Computed values

At the r2SCAN+D3(BJ) level, WC-type niobium(III) nitride (-3% [112̄0] uniaxial strain) shows a volume per atom of 10.6 Å3/atom. Measurements on unstrained NbN (P-6m2) find a volume of 10.44 Å³/atom (diffraction).
According to DFT (r2SCAN), BaGe₂ (barium digermanide) (P3̄m1) has a volume per atom of 27.9 Å3/atom. When BaGe2 (I41/amd) is measured, the volume is 27.93 Å³/atom (diffraction).
According to DFT (r2SCAN), ScCu₄Al (F4̄3m) has a volume per atom of 13.6 Å3/atom.
At the N12 level, La₂AuSi (Amm2) shows a volume per atom of 25.9 Å3/atom.
At the r2SCAN+rVV10 level, Ti₂InS (R3m) shows a volume per atom of 17.6 Å3/atom.
At the PBE0 level, CsNCO (R3m) shows a volume per atom of 27.6 Å3/atom.
At the DFT-PBEsol level, PtTe (R3m) shows a volume per atom of 22.1 Å3/atom. In the lab, PtTe (P63/mmc) shows a volume of 19.93 Å³/atom (diffraction).
According to EAM (force field), Ti₃Mg₂ (R3̄m) ((0001) biaxial strain, ε = -1.6%) has a volume per atom of 19.0 Å3/atom.
According to HSE12s+SOC, YZrNi₄Al₂ (P6̄m2) has a volume per atom of 15.3 Å3/atom.
At the DFT-PBEsol level, Li₂Mg₂TlGaO₆ (C2) ((001) biaxial strain, ε = +1.5%) shows a volume per atom of 10.2 Å3/atom.
According to PET-OMAD-S (machine-learned potential), fluorite-type nickel disilicide has a volume per atom of 13.1 Å3/atom. Experiment gives it a volume of 13.17 Å³/atom (diffraction).
At the DFT (r2SCAN) level, Be₃Mg₂CdSe₆ (C2) shows a volume per atom of 21.8 Å3/atom.
According to DFT (r2SCAN), TiMoGeC₃ (P3m1) has a volume per atom of 12.6 Å3/atom.
At the DFT-PBEsol level, MgZnHg₄Se₄Te₂ (Cm) shows a volume per atom of 29.0 Å3/atom.
According to DFT-PBEsol, BaMgSnSe4 (P4/nbm) has a volume per atom of 30.3 Å3/atom.
According to PET-OMat-S (machine-learned potential), RhPdO2 (R-3m) (-3% uniaxial strain along [11-20]) has a volume per atom of 12.2 Å3/atom.
According to LAK, BeCd₃Se₄ (P4̄3m) has a volume per atom of 26.7 Å3/atom.
At the DFT-PBEsol level, Mg₂BeHgZn₂TeS₅ (P1) shows a volume per atom of 21.5 Å3/atom.
According to PET-OMAD-S (machine-learned potential), Ga₃AlAsSb₂P (Pm) has a volume per atom of 24.7 Å3/atom.
According to PET-OMat-S+D3(BJ) (machine-learned potential), ferroelectric lithium metatantalate ((0001) biaxial strain, ε = +3%) has a volume per atom of 11.0 Å3/atom. When unstrained LiTaO3 (R3c) is measured, the volume is 10.57 Å³/atom (293 K, diffraction).
At the DFT (r2SCAN) level, Ba2SrBi2 (P-3m1) shows a volume per atom of 45.1 Å3/atom.
According to AM05, CoPdCu₂N (P4/mmm) has a volume per atom of 10.9 Å3/atom.
At the DFT (r2SCAN) level, ZnInAl (P4/nmm) shows a volume per atom of 19.0 Å3/atom.
According to optB86b-vdW, LiNaAl₂S₄ (I4̄) has a volume per atom of 21.3 Å3/atom.
According to DFT (LDA), ZrSiC₂ (P3m1) has a volume per atom of 12.8 Å3/atom.
According to DFT (r2SCAN), CuPS3 (P42/mnm) (+2.4% uniaxial strain along [001]) has a volume per atom of 21.0 Å3/atom.
According to hybrid DFT (HSE06), Li₂HgSiS₃Se (Cm) has a volume per atom of 21.4 Å3/atom.
At the DFT (r2SCAN) level, Ga₂AlB₃N₂Sb₄ (Cm) shows a volume per atom of 17.8 Å3/atom.
According to PET-OMat-S (machine-learned potential), Na₃InP₂ (Ibam) ((001) biaxial strain, ε = -2%) has a volume per atom of 25.0 Å3/atom. Measurements on unstrained Na3InP2 (P21/c) find a volume of 22.15 Å³/atom (diffraction).
According to r2SCAN+D3(BJ)-ATM, InAlWO₆ (P3̄1c) has a volume per atom of 10.9 Å3/atom.
At the DFT (r2SCAN) level, RbCdAs (P4/nmm) shows a volume per atom of 29.6 Å3/atom.
At the hybrid DFT (HSE06) level, Ta₂V₂WCr (P4mm) shows a volume per atom of 14.9 Å3/atom.